Q: What does PBEsol give for CuAl2-type In2Cu (remark: without LO-TO splitting)?
A: The ω_max(Γ) is 173 cm^-1.

Task: estimate the r²SCAN result for hexagonal ScGa2 (No. 191) (remark: without LO-TO splitting).
Answer: ω_max(Γ) 257 cm^-1

Q: What does vdW-DF3-opt2 give for 1T-PtS2 (+2.25% shear deformation between [1-100] and [0001]) (remark: doubtful: it relaxed to a cell whose proportions differ from the given one's by over 8%; without LO-TO splitting)?
A: The ω_max(Γ) is 328 cm^-1.
When PtS2 (P-3m1) is measured, the highest zone-centre phonon is 343 cm⁻¹ (film, Raman).

Q: What does PBEsol give for cubic CaZnAg4 (No. 216) (remark: without LO-TO splitting)?
A: The ω_max(Γ) is 251 cm^-1.

Task: estimate the SOGGA result for BaSnN2 (I-42d) (remark: without LO-TO splitting).
Answer: ω_max(Γ) 663 cm^-1

Task: estimate the HSE06 result for tetragonal NaIn3P2Se2 (No. 115) (remark: without LO-TO splitting).
Answer: ω_max(Γ) 332 cm^-1

Q: What does r²SCAN give for triclinic Mo8FeW (No. 2) (remark: not the ground state; without LO-TO splitting)?
A: The ω_max(Γ) is 265 cm^-1.

Task: estimate the HSE06 result for CsAuF6 (R-3m) (+0.5% biaxial strain in the (0001) plane) (remark: without LO-TO splitting).
Answer: ω_max(Γ) 641 cm^-1
Experimentally, unstrained CsAuF6 (R-3) has a highest zone-centre phonon of 640 cm⁻¹ (powder, infrared absorption).

Q: What does PBEsol give for La2AgCu (Fm-3m) (remark: without LO-TO splitting)?
A: The ω_max(Γ) is 109 cm^-1.

Q: What does HSE06 give for tetragonal Ti2CO (No. 141) (remark: without LO-TO splitting)?
A: The ω_max(Γ) is 716 cm^-1.

Task: estimate the PET-OMat-S (machine-learned potential) result for monoclinic Ir2Ag5 (No. 12) (remark: without LO-TO splitting).
Answer: ω_max(Γ) 191 cm^-1

Task: estimate the PET-OMat-S (machine-learned potential) result for trigonal Mg5HgS2Te4 (No. 156) (remark: without LO-TO splitting).
Answer: ω_max(Γ) 355 cm^-1

Task: estimate the r²SCAN result for trigonal CsLiGeF6 (No. 149) (under biaxial strain of -1.5% in the (0001) plane) (remark: without LO-TO splitting).
Answer: ω_max(Γ) 614 cm^-1

Q: What does PET-MAD-S 1.6 (machine-learned potential) give for trigonal Ca2Li3 (No. 164) (remark: without LO-TO splitting)?
A: The ω_max(Γ) is 396 cm^-1.

Q: What does PET-OMAD-S (machine-learned potential) give for trigonal Ti3VC2Sb2 (No. 156) (remark: without LO-TO splitting)?
A: The ω_max(Γ) is 606 cm^-1.

Q: What does PBEsol give for rhombohedral Ag2ZrTeO6 (No. 146) (remark: without LO-TO splitting)?
A: The ω_max(Γ) is 630 cm^-1.